{"formula": "orthorhombic cesium lead bromide", "xc": "r2SCAN", "directional harmonic mean hole mass ⟨1/mh*⟩⁻¹ [mₑ]": 1.576, "measured": "hole mass = 0.26 m_e (angle-resolved photoelectron spectroscopy)"}
{"formula": "HfO₈Zr₃", "sg": "P4̄m2, #115", "case": "+3.6% uniaxial strain along [001], other dimensions held", "xc": "PBEsol", "directional harmonic mean hole mass ⟨1/mh*⟩⁻¹ [mₑ]": 1.323}
{"formula": "BaHfO₆SrTi", "sg": "P4/mmm, #123", "case": "on the lattice of SrBaHfZrO6", "xc": "PBEsol", "directional harmonic mean hole mass ⟨1/mh*⟩⁻¹ [mₑ]": 1.468}
{"formula": "HgPb₃Te₄", "sg": "R3m, #160", "xc": "r2SCAN", "directional harmonic mean hole mass ⟨1/mh*⟩⁻¹ [mₑ]": 0.447}
{"formula": "high quartz (silica)", "xc": "PBEsol", "remark": "doubtful", "directional harmonic mean hole mass ⟨1/mh*⟩⁻¹ [mₑ]": 2.812}
{"formula": "rhombohedral aluminum carbide", "case": "+3% biaxial strain in the (0001) plane, other dimensions held", "xc": "WC", "directional harmonic mean hole mass ⟨1/mh*⟩⁻¹ [mₑ]": 0.674}
{"formula": "Ba2SrTi3O9", "sg": "P4mm", "xc": "PBE", "directional harmonic mean hole mass ⟨1/mh*⟩⁻¹ [mₑ]": 1.283}
{"formula": "NbO₁₀Sb₂Ta", "sg": "Pm, #6", "case": "+0.75% biaxial strain in the (100) plane", "xc": "PBEsol", "directional harmonic mean hole mass ⟨1/mh*⟩⁻¹ [mₑ]": 1.978, "E(ε) − E(0) [meV per atom]": 1.721, "mean in-plane stress (negative in compression) [GPa]": 2.964}
{"formula": "MgAl2SnO6", "sg": "R32", "xc": "optB86b-vdW", "directional harmonic mean hole mass ⟨1/mh*⟩⁻¹ [mₑ]": 0.690}
{"formula": "AlGa₂InO₆", "sg": "Cm, #8", "case": "+2% uniaxial strain along [001]", "xc": "LDA", "directional harmonic mean hole mass ⟨1/mh*⟩⁻¹ [mₑ]": 2.907}
{"formula": "Al₅InSb₆", "sg": "P31m, #157", "case": "-2.4% biaxial strain in the (10-10) plane", "xc": "PBE", "directional harmonic mean hole mass ⟨1/mh*⟩⁻¹ [mₑ]": 0.191, "E(ε) − E(0) [meV per atom]": 11.09, "mean in-plane stress (negative in compression) [GPa]": -2.384}
{"formula": "ClIIn₂", "sg": "Amm2, #38", "case": "-0.75% uniaxial strain along [010]", "xc": "LDA", "directional harmonic mean hole mass ⟨1/mh*⟩⁻¹ [mₑ]": 0.218, "E(ε) − E(0) [meV per atom]": 0.085, "σ (uniaxial, tension positive) [GPa]": -0.119}
{"formula": "GeS₄Si", "sg": "I4̄, #82", "case": "+3.6% uniaxial strain along [110], other dimensions held", "xc": "WC", "remark": "doubtful", "directional harmonic mean hole mass ⟨1/mh*⟩⁻¹ [mₑ]": 1.218}
{"formula": "PbZrO3", "sg": "Amm2", "case": "+0.8% biaxial strain in the (010) plane", "xc": "r2SCAN", "directional harmonic mean hole mass ⟨1/mh*⟩⁻¹ [mₑ]": 0.631, "E(ε) − E(0) [meV per atom]": 1.137, "mean in-plane stress (negative in compression) [GPa]": 1.773}
{"formula": "PbSnO2", "case": "sheet, +1% uniaxial strain in its plane, at right angles to a shortest lattice vector", "xc": "optB88-vdW", "directional harmonic mean hole mass ⟨1/mh*⟩⁻¹ [mₑ]": 3.972}
{"formula": "yttrium niobate", "sg": "P4̄m2, #115", "xc": "PBE", "remark": "doubtful", "directional harmonic mean hole mass ⟨1/mh*⟩⁻¹ [mₑ]": 1.405}